DFT results

baddeleyite (zirconia) | revPBE+D3 | bulk elastic modulus 152 GPa [observed: bulk modulus 210 GPa (ZrO2 type, 7-coordinated)]
zinc blende cadmium telluride [F-43m] | rev-vdW-DF2 | c33 48.2 GPa | c44 18.2 GPa | c66 18.2 GPa [observed: C44 20.4 GPa (cubic)]
strontium magnesium tin selenide SrMgSnSe4 [Fdd2] | RPBE | mean atomic volume 31 Å³/atom [observed: volume 28.47 Å³/atom (293 K, diffraction)]
chalcopyrite CuAlSe2 [I-42d] | r2SCAN | formation energy -0.8 eV per atom
rubidium terbium selenide RbTbSe2 [R-3m] | optB88-vdW | a 4.230 Å | cell length c 23.759 Å [observed: a = 4.22, c = 23.631 Å (153 K, diffraction)]
α-chromium | revPBE+D3 | c33 496 GPa | c44 114 GPa | c66 114 GPa [observed: C44 100.8 GPa (single crystal, 300 K)]
ScF3 (scandium fluoride) [Pm-3m] | revTPSS | computed bandgap 6.5 eV
Sm2Ti2O5S2 [I4/mmm] | AM05 | mean atomic volume 15 Å³/atom [observed: volume 15.22 Å³/atom (diffraction)]
Sr(NO3)2 (strontium nitrate) [Pa-3] | rev-vdW-DF2 | bulk elastic modulus 36 GPa [observed: bulk modulus 33.66 GPa (293 K, from ultrasonic elastic constants)]
CsBi3Se5 [Pnma] | PBE0 | mean atomic volume 33 Å³/atom [observed: volume 32.86 Å³/atom (293 K, diffraction)]
α-Al2O3 [R-3c] | RPBE | bulk elastic modulus 219 GPa [observed: bulk modulus 254 GPa (corundum, polycrystal, 298 K)]
CePt intermetallic [Cmcm] | SCAN | mean atomic volume 23 Å³/atom [observed: volume 23.78 Å³/atom (diffraction)]